Computed values

r²SCAN+rVV10 predicts that GeAs<sub>4</sub>Se<sub>7</sub> in P-3m1, #164 (remark: has imaginary modes; without LO-TO splitting) has a highest optical phonon frequency at Γ of 251 cm-1.
r2SCAN gives wurtzite-stannite Cu<sub>2</sub>CdGeS<sub>4</sub> (remark: without LO-TO splitting) a highest optical phonon frequency at Γ of 388 cm-1. Experimentally, it has a highest zone-centre phonon of 388 cm⁻¹ (powder, 295 K, micro-Raman).
r2SCAN gives Ba<sub>2</sub>GaHP<sub>4</sub>O<sub>14</sub> in P-1, #2 (remark: has imaginary modes; without LO-TO splitting) a highest optical phonon frequency at Γ of 1442 cm-1.
r²SCAN+rVV10 predicts that SeF in P1, #1 (remark: has imaginary modes; without LO-TO splitting) has a highest optical phonon frequency at Γ of 644 cm-1.
r2SCAN predicts that ErAsSe in Pnma (remark: without LO-TO splitting) has a highest optical phonon frequency at Γ of 189 cm-1.
r2SCAN predicts that C15b Laves phase CaMgNi<sub>4</sub> (remark: without LO-TO splitting) has a highest optical phonon frequency at Γ of 284 cm-1.
r2SCAN predicts that warwickite MgGaO(BO<sub>3</sub>) (remark: without LO-TO splitting) has a highest optical phonon frequency at Γ of 1462 cm-1.
r2SCAN predicts that tetragonal SrC<sub>2</sub> (remark: without LO-TO splitting) has a highest optical phonon frequency at Γ of 1905 cm-1. In experiments on SrC2 (I4/mmm), the highest zone-centre phonon is 1847 cm⁻¹ (powder, Raman).